Computed values

- ScGaN2 [R-3m], +0.8% uniaxial strain along [11-20]: r²SCAN volume 10.5 Å³ per atom
- Gd$_2$O$_3$ [R$\bar{3}$c]: r²SCAN volume 15.3 Å³ per atom [observed: Gd2O3 (Ia-3): volume 15.80 Å³/atom (293 K, diffraction)]
- MoN [P6$_3$/mmc]: r²SCAN volume 10.0 Å³ per atom [observed: MoN (P63mc): volume 10.01 Å³/atom (diffraction)]
- K2ThBr6 [P-31m], +2% uniaxial strain along [11-20]: PET-OMat-S+D3(BJ) (machine-learned potential) volume 39.7 Å³ per atom
- W2SeSO8 [Cm, #8]: HISS volume 13.1 Å³ per atom
- IrRh$_2$Co [I$\bar{4}$m2]: GGA-PBEsol volume 12.9 Å³ per atom
- PbMgS$_2$ [C2/m]: r²SCAN volume 22.1 Å³ per atom
- Zn$_2$Ca$_2$SeTe$_3$ [Cm]: GGA-PBEsol volume 28.7 Å³ per atom
- NaCl-type GaTe, uniaxial [111] strain of -2%: rMS-RPBEl volume 25.0 Å³ per atom [observed: unstrained GaTe (C2/m): volume 29.94 Å³/atom (diffraction)]
- ZnBeTe$_2$ [P$\bar{4}$m2], uniaxial [110] strain of +0.8%: GGA-PBEsol volume 25.0 Å³ per atom
- Ni$_2$NbCd [P4/mmm]: r²SCAN volume 14.4 Å³ per atom
- Zn2Sn2SbP3 [C2]: PET-OMAD-S (machine-learned potential) volume 24.1 Å³ per atom
- Zn$_2$CuBa [R$\bar{3}$m]: PET-OMAD-S (machine-learned potential) volume 22.6 Å³ per atom
- Ag$_3$HfS$_4$ [P$\bar{4}$3m]: GGA-PBEsol volume 27.0 Å³ per atom
- Zr4AgSnC2 [P-6m2]: MACE-MPA-0 (machine-learned potential) volume 17.7 Å³ per atom
- Sn$_2$CGe [P6$_3$mc], (10$\bar{1}$0) plane strained biaxially by -3.6%: HSEsol volume 20.3 Å³ per atom
- NbTaAsSb [Pc]: r²SCAN volume 19.4 Å³ per atom
- w-BN [P63mc]: r2SCAN+rVV10 volume 5.9 Å³ per atom [observed: BN (F-43m): volume 5.91 Å³/atom (diffraction)]
- Sr6SiGeO2 [Imm2], at 0.5 GPa: revPBE0 volume 25.8 Å³ per atom
- AlFe$_2$Si$_2$ [P$\bar{3}$m1]: r²SCAN volume 12.2 Å³ per atom
- HfBaP$_2$O$_8$ [P$\bar{3}$m1]: SevenNet-0+D3(BJ) (machine-learned potential) volume 15.1 Å³ per atom
- AuGeAs [C2]: HSE volume 21.8 Å³ per atom
- NiAs-type SnPt [P6$_3$/mmc], (11$\bar{2}$0) plane strained biaxially by +0.8%: r²SCAN volume 20.4 Å³ per atom [observed: unstrained SnPt (P63/mmc): volume 19.81 Å³/atom (diffraction)]
- AgNb$_5$ [Cmmm]: LDA volume 17.0 Å³ per atom